Simulation summary

WC gives ordered Hf0.5Ti0.5N (#187) a net magnetic moment μ of 0.16 μ_B/atom. PBE gives Ga5AlN6 (P3m1) a volume of 11.9 Å³/atom. r²SCAN predicts that SnSi3C2Ge2 (#38) has a volume of 16.4 Å³/atom. PBE gives InGa2BSb4 (P3m1) an incompressibility of 47 GPa. SevenNet-l3i5 (machine-learned potential) predicts that Pd2ScHg (#225) has a softest optical mode frequency at q = 0 (negative if unstable) of 72.66 cm^-1. PBE+D3 predicts that In2B4N5As (#156) (remark: doubtful: it includes the strain energy of another functional's geometry) has a ΔEf of -0.23 eV atom⁻¹. LDA predicts that CsCl-type CoSi (Pm-3m) has a volume of 10.2 Å³/atom. PBE+U predicts that TmEu2Fe6Sn5 (#71) has a ΔEf of -0.16 eV atom⁻¹. PBE gives a 2D slab of ScSbSeTe2 a calculated lowest direct band-gap energy E_dir of 0.683 eV. optB88-vdW predicts that TiTaC (#156) (remark: doubtful: it includes the strain energy of another functional's geometry) has a ΔEf of -0.68 eV atom⁻¹. PBEsol gives titanium monosilicide (#65) (under biaxial strain of -1.6% in the (010) plane) an average DOS within approximately ±0.2 eV of the Fermi level of 0.571 states/eV per atom, a strain energy per atom of 5.208 meV/atom and an avg. in-plane stress (+ = tension) of -3.566 GPa. HSE06@PBE predicts that Ca3PCl3 (#221) has a calculated lowest direct band-gap energy E_dir of 2.857 eV. r²SCAN predicts that sodium chromite (#12) (remark: doubtful) has a mh* (harmonic average over directions) of 3.713 m0. PBE predicts that Ir2Co3 (#71) (under biaxial strain of -1.5% in the (001) plane) has a maximum first-shell Co–neighbour separation r_max of 2.805 angstrom and a relative change in the (001) interplanar spacing of 1.220 %. GLLB-SC predicts that ordered In0.5Ga0.5N (#8) (uniaxially strained by +3% along [100]) has a mh* (harmonic average over directions) of 0.226 m0. PW91 gives In3GaAl2Sb6 (#115) (remark: doubtful: the gap is so narrow that the bands may be inverted) a me* of 0.02 m0. PBE predicts that Pb6C5Ge (P3m1) (remark: doubtful: it includes the strain energy of another functional's geometry) has a ΔEf of 1.33 eV atom⁻¹. PBE gives ordered Ga0.75Al0.25N (#156) (+2% strain along [0001], no Poisson relaxation) a mean nearest-neighbor separation of 1.954 angstrom, a shortest N–neighbor distance in the first coordination shell of 1.929 angstrom and a maximum first-shell N–neighbour separation r_max of 2.010 angstrom. r²SCAN predicts that ilmenite-type zinc metatitanate (#148) has a calculated lowest direct band-gap energy E_dir of 3.506 eV. As measured, it has a band gap of 3.06 eV. PBEsol predicts that Ta3Ru2 (#123) (at 1.5 GPa) has a unit-cell parameter a of 3.179 angstrom, a c-axis lattice parameter of 15.65 angstrom, a D_calc of 15.65 g/cm3, a mean nearest-neighbor separation of 2.731 angstrom, a shortest Ta–neighbor distance in the first coordination shell of 2.709 angstrom and a maximum first-shell Ta–neighbour separation r_max of 3.280 angstrom. PBE gives rocksalt indium nitride a volume of 13.3 Å³/atom. Experiment gives InN (P63mc) a volume of 15.39 Å³/atom (diffraction). r²SCAN predicts that thallium manganese fluoride (#221) (uniaxially strained by +1.5% along [001]) has a net magnetic moment μ of 0.00 μ_B/atom. LDA predicts that GeSSe (#7) has a mh* (harmonic average over directions) of 0.380 m0 and a total energy with respect to the I212121-ordered phase of 2.980 meV/atom. PBE predicts that TaSi (#65) has an average DOS within approximately ±0.2 eV of the Fermi level of 0.417 states/eV per atom and a mean magnitude of the group velocity on the Fermi surface of 8.190 10⁵ m/s.